[WC] orthorhombic HfNb3O8 (space group No. 25): calculated bandgap energy = 0.00 eV
[PBE] hexagonal In2MnFeO6 (space group No. 187), +3.38% shear, axes [0001] and [1-100]: magnetic moment per atom = 0.86 Bohr magnetons per atom
[r²SCAN] C1b AuMnSn (remark: without LO-TO splitting): highest phonon wavenumber at q = 0 (without LO–TO splitting) = 157 cm-1
[PBE+D3(BJ)] epsilon-indium monoselenide, (0001) biaxial strain, ε = -1%: a = 3.984 angstrom, c-axis lattice parameter = 16.68 angstrom, volumetric mass density = 5.614 g/cm3, average nearest-neighbour interatomic distance = 2.646 angstrom, minimum distance from Se to its nearest neighbors = 2.646 angstrom, maximum distance from Se to its first-shell neighbors = 2.647 angstrom [measured: unstrained InSe (P-6m2): a = 4.005, c = 16.64 Å (X-ray diffraction); unstrained InSe (rhombohedral, R3m): density 5.59 g/cm³]
[MACE-MPA-0 (machine-learned potential)] tetragonal Co2FeAl (space group No. 123): cell volume per atom = 11.7 Å³/atom
[PET-OMAD-S (machine-learned potential)] orthorhombic Al2B2N3Sb (space group No. 38), under 2 GPa: cell volume per atom = 13.8 Å³/atom
[PBE] rhombohedral Rb6OBr4 (space group No. 167): volumetric mass density = 3.261 g/cm3, average nearest-neighbour interatomic distance = 3.045 angstrom, a = 13.36 angstrom, c-axis lattice parameter = 16.76 angstrom, mean first-shell distance ⟨R⟩ for the Rb site = 2.757 angstrom [measured: a = 13.078, c = 16.466 Å (diffraction)]
[HSE06@PBE] TlGaTe2 (thallium gallium telluride), 2D sheet: calculated bandgap energy = 1.27 eV
[PBE] rock salt lithium chloride (space group No. 225): VRH Poisson's ratio = 0.236, polycrystalline longitudinal sound velocity = 5.358 km/s, polycrystalline shear wave velocity = 3.150 km/s, elastic-constant Debye temperature T_D = 403.6 K [measured: Poisson's ratio 0.248 (NaCl structure, polycrystal, 298 K, Voigt-Reuss-Hill average of single-crystal constants, from single-crystal elastic constants), longitudinal speed of sound 5.273 km/s (rock salt, 295 K, Hill average of single-crystal constants, ultrasonic pulse), transverse speed of sound 3.046 km/s (rock salt, 295 K, Hill average of single-crystal constants, ultrasonic pulse), Debye temperature 422 K (calorimetric, low-temperature limit)]
[GLLB-SC] Hf2Sn2SeS7 (space group P1), +1.5% biaxial strain in the (001) plane: calculated bandgap energy = 0.73 eV
[rev-vdW-DF2] GeSc4Te7 (space group P-3m1), +0.8% biaxial strain in the (0001) plane: electron effective mass = 0.61 m0
[PBE+D3(BJ)] tetragonal BaO (barium oxide) (space group No. 129): electron effective mass = 0.43 m0 [measured: BaO (phase not stated): electron mass 0.86 m_e (500 to 700 K, polaron, Hall mobility)]
[WC] trigonal Hf3SiNb2N6 (space group No. 164): heat of formation = -1.51 eV per atom
[PBEsol] rhombohedral Cd2SeTe (space group No. 160): calculated direct band gap = 0.147 eV
[r²SCAN] orthorhombic SrBaHf2O6 (space group No. 65), lattice fixed to that of SrBaTi2O6: calculated direct band gap = 4.328 eV
[PBE] monoclinic Cd3HgTe4 (space group No. 6): cell volume per atom = 36.4 Å³/atom
[Tersoff (force field)] GeSi5 (space group Pmma), at 3 GPa: lowest optical-branch frequency at the BZ center (negative for an imaginary mode) = 87.34 cm-1
[PBE] Al3AsSb2 (space group P-4m2), +2.25% uniaxial strain along [001], other dimensions held: calculated direct band gap = 0.678 eV
[r²SCAN] trigonal CSiO4 (space group No. 164): cell volume per atom = 13.6 Å³/atom
[PBE] orthorhombic Ce2ZrO6 (space group No. 71), (100) biaxial strain, ε = +1%: E(ε) − E(0) = 2.146 meV/atom, mean in-plane normal stress in the tension-positive convention = 2.919 GPa
[PET-OMat-S (machine-learned potential)] rhombohedral YAl3O6 (space group No. 146) (remark: without LO-TO splitting): highest phonon wavenumber at q = 0 (without LO–TO splitting) = 720 cm-1
[LDA] monoclinic HfPtNi2Si4 (space group No. 6): average DOS within approximately ±0.2 eV of the Fermi level = 0.405 states/eV per atom
[PBEsol] Si2GeN4 (space group P21/m) (remark: without LO-TO splitting): highest phonon wavenumber at q = 0 (without LO–TO splitting) = 1010 cm-1
[SevenNet-l3i5 (machine-learned potential)] rhombohedral LuAl3O6 (space group No. 146): lowest optical-branch frequency at the BZ center (negative for an imaginary mode) = 158.9 cm-1